First-principles data

strontium germanate (SrGeO$_3$) (space group P$\bar{1}$) / hybrid DFT (HSE06) / computed band gap: 5.2 eV; vs observed: SrGeO3 (cubic perovskite, Pm-3m): band gap = 2.8 eV
PbMg$_8$Hg$_{16}$Cd$_7$S$_{32}$ (110) surface (space group I$\bar{4}$2m) / DFT (r2SCAN) / surface energy: 0.4 J/m2
Cu$_2$CdSnTe$_3$S (space group Cm) / r2SCAN+rVV10 / shear modulus: 21 GPa / Young's modulus: 56 GPa
ScNi3Pt4 (space group I4/mmm), (114) surface, slab: large / DFT (r2SCAN) / adsorption energy of H2O by r2SCAN: -1.02 eV / adsorption energy of NH3 by r2SCAN: -1.24 eV / adsorption energy of H2O less that of NH3 by r2SCAN: 0.22 eV
AgCdGaTe$_3$ (space group C222) / hybrid DFT (HSE06) / computed least direct gap: 1.00 eV / computed band gap with spin-orbit coupling: 0.75 eV
MgCdGe$_2$P$_4$ (space group I$\bar{4}$) / DFT (r2SCAN) / volume: 22 Å³/atom
SrAu$_2$P$_4$ (space group Fddd) / hybrid DFT (HSE06) / computed band gap: 0.4 eV
MgScAlO4 (space group R3m) / r2SCAN+rVV10 / volume: 11 Å³/atom
Zr$_6$CN$_2$ (103) surface (space group P4$_2$/mnm) / DFT (r2SCAN) / work function: 2.9 eV
V$_6$FeAl (211) surface (space group Pm$\bar{3}$) / DFT (r2SCAN) / work function: 4.2 eV
AgAu$_3$S$_2$ (11$\bar{2}$3) surface (space group R$\bar{3}$m) / DFT (r2SCAN) (remark: perhaps lowered by a distortion) / surface energy: 0.3 J/m2
Tl2Hg5Te8 (space group I-4m2), (310) surface / r2SCAN+rVV10 (remark: perhaps lowered by a distortion) / surface energy: 0.3 J/m2
YPdAg$_2$ (space group Pmmn) / DFT (r2SCAN) / net magnetic moment: 0.0 μB/atom
Ni$_4$GaGe$_3$ (space group Cm) / DFT (r2SCAN) / density: 8.21 g/cm³ / energy above competing phases: 26 meV/atom / cohesive energy: 4.41 eV/atom / states at Fermi level: 0.44 per eV per atom
BaCu$_2$Zn$_3$ (space group Cmcm) / r2SCAN+rVV10 / shear modulus: 27 GPa / Young's modulus: 72 GPa
Sc5Si2Sb2 (space group Cmce), (100) surface / DFT (r2SCAN) / work function: 4.4 eV